First-principles data

crystal	space group	system	functional	remark	result	measured
InAl2B5N8	P3m1, trigonal	-	r2SCAN+D3(BJ)	doubtful	mean distance from the In site to its 3 nearest neighbours 2.211 Å	-
MnWC2	P63/mmc, hexagonal	-	PBEsol+SOC	-	density of states within about 0.2 eV of the Fermi level 0.500 states/eV per atom	-
Fe2Pt3Pd7	C2/m, monoclinic	-	HSE06	-	volume 14.7 Å³/atom	-
K3Rb3H4F2	C2, monoclinic	-	HISS	-	calculated band gap 5.07 eV	-
Fe2CoMn3	P2/m, monoclinic	-	PBEsol	-	net moment 0.00 μB/atom	-
NiTeMoO6	P21212, orthorhombic	-	r2SCAN	not the ground state	largest spin moment on one atom 1.693 μB	-
Ba2CoAuN2	Pmmm	-	HSE06	-	largest spin moment on one atom 1.768 μB	-
Fe2NiRhGe8	Immm, orthorhombic	-	HSE06	-	net moment 0.15 μB/atom	-
Li2CsAsI6	R-3, rhombohedral	-	r2SCAN	-	lowest optical phonon at the zone centre (negative if imaginary) 29.92 cm⁻¹	-
V2CrS4Se2	P3m1, trigonal	(0001) plane strained biaxially by +2.25%	r2SCAN+rVV10	-	density of states within about 0.2 eV of the Fermi level 0.367 states/eV per atom; spin polarisation near the Fermi level 21.55 %; largest spin moment on one atom 2.408 μB	-
PbSiCl6	Fm-3m, cubic	-	HSEsol+SOC	-	calculated band gap 2.65 eV	-
tetragonal CaTiO3	-	uniaxial strain ε = +1.6% along [100]	rigid-ion Morse (force field)	-	volume 11.4 Å³/atom	unstrained CaTiO3 (I4/mcm): volume = 11.76 Å³/atom (298 K, diffraction)